PbLa₂I₂ (R3̄m) was studied in r²SCAN+D3(BJ), where its cell length a equals 4.650 angstrom and its c-axis length equals 32.58 angstrom. A substitutional P impurity at the O site (PO) (site 2 of 2) in orthorhombic ZrSrO₃ (Pnma) (P doping level: 8.33%) was studied in r²SCAN, where its total spin moment per cell equals 1 μB and its maximum spin magnetic moment on a single atom equals 0.522 μB. Within HSE06, a (010)-oriented surface of GaCd₂CuS₄ (Cm) (3.9 Å thick film) is found to have a valence band maximum below the vacuum level of 5.9 eV. Within HSE06, the (001) surface of Y2Ta2C3 (C2/m) (5.4 Å film) is found to have a density of states N(E) averaged over approximately EF ± 0.2 eV of 0.440 states/eV per atom. Within PET-OMAD-S (machine-learned potential), CuRh₂Mg₃ (P4/mmm) is found to have a bulk modulus K of 102 GPa. Within HSE06, a (110)-oriented surface of ZnMgTe₂ (I4̄2d) (11.1 Å thick film) is found to have a surface energy per unit area of 0.3 J/m^2. Within r²SCAN+D3(BJ), BiYO₄ (P2/c) is found to have a hole effective mass (harmonic mean over directions) of 2.406 m0. Within r²SCAN, Al₂Pd₆Pt₅Ni₃ (C2) is found to have a calculated electronic band gap of 0.0 eV. SnSr₂Ba₂S₅ (Cm) was studied in vdW-DF2, where its volume equals 32 Å³/atom. A (112̄0)-oriented surface of CoLa₂Ba (R3m) (4.1 Å thick film) was studied in vdW-DF-cx (remark: doubtful: it includes the strain energy of another functional's geometry), where its surface energy per unit area equals 0.8 J/m^2. orthorhombic Al₆Mn was studied in r²SCAN, where its cell length a equals 7.477 angstrom, its b-axis length equals 6.402 angstrom and its c-axis length equals 8.741 angstrom. Measurements on it find a = 7.552, b = 6.498, c = 8.87 Å (on the paper's own axes). Within r²SCAN, a (112̄0)-oriented surface of HfBaAs₂ (R3̄m) (10.0 Å thick film) is found to have a surface energy per unit area of 0.8 J/m^2. Within PET-OMAD-S (machine-learned potential), Al₂Ru₄Sc₅Lu (I4/mmm) is found to have an isotropic shear modulus μ (Hill approximation) of 59.98 GPa, a VRH Young's modulus of 153.0 GPa, a max. Γ phonon freq. (computed cell) of 311.8 cm⁻¹, an E_mix (ref. Sc₃Ru₂Al and Lu₃Ru₂Al, both P4/mmm) of 6.681 meV per atom, an isotropic Poisson ratio (VRH) of 0.275 and an isotropic aggregate VP of 5.300 km/s. Within HSE06, the (11-20) surface of In2Al2AsSb3 (P3m1) (11.0 Å film) is found to have an E_vac − E_CBM of 3.7 eV. Within r²SCAN, a (112̄0)-oriented surface of NiPt₃ (R3̄m) (6.8 Å thick film) is found to have a surface energy per unit area of 2.2 J/m^2. TaO₂F (Ima2) was studied in LDA+U, where its calculated largest energy gap near the Fermi level equals 2.267 eV and its calculated energy gap between occupied and unoccupied states equals 2.267 eV. Experiment gives TaO2F (perovskite-type with empty A site, Pm-3m) a band gap of 4.1 eV (powder, diffuse reflectance). BiSrCsBr₆ (P312) was studied in r²SCAN, where its calculated largest energy gap near the Fermi level equals 4.035 eV and its calculated energy gap between occupied and unoccupied states equals 4.035 eV. Within r²SCAN, a substitutional vanadium impurity at the Zr site (13-fold site) in Zn₂AgZr₃ (P4/mmm) (1/12 substitution) (remark: doubtful) is found to have a total spin moment per cell of 0.622 μB. A (001)-oriented surface of CoY₃ (Pnma) (12.3 Å thick film) was studied in HSE06, where its calculated electronic band gap equals 0.0 eV. Experiment gives bulk CoY3 (Pnma) a band gap of 0 eV (a metal, no gap). Within HSE06, a (010)-oriented surface of GaIn₃PAs₃ (Cm) (10.5 Å thick film) is found to have a calculated minimum direct band gap of 1.487 eV. Within r²SCAN, a (110) film of Al₃Zr₂ (parent-cubic {210} orientation, thickness of about 9 Å, with replacement of the outermost aluminum by gallium) is found to have a calculated electronic band gap of 0.0 eV. Within GGA-PBEsol, a neutral Sc vacancy (VSc) in Zn₄RhSc (F4̄3m) (24-atom supercell, referenced to the pure elements) is found to have an E_f of 4.2 eV. A (001)-oriented surface of ZnSiO₃ (Pnma) (9.6 Å thick film) was studied in GGA-PBEsol, where its surface energy per unit area equals 1.3 J/m^2. A substitutional Ti impurity at the Hf site (TiHf) in NiCoHf₂ (P4/mmm) (1/16 substitution) was studied in r²SCAN, where its density of states N(E) averaged over approximately EF ± 0.4 eV equals 0.940 states/eV per atom.